First-principles data

Task: estimate the OFR2 result for hexagonal Ce1 Ga2 (P6/mmm, no. 191).
Answer: magnetization M 0.29 Bohr magnetons per atom
As measured, it has a saturation moment per atom of 0.4667 μB.

Task: estimate the r2SCAN result for the (10-10) surface of trigonal Co2 Fe3 Pt1 (P-3m1, no. 164) (7.0 Å thick).
Answer: magnetization M 2.27 Bohr magnetons per atom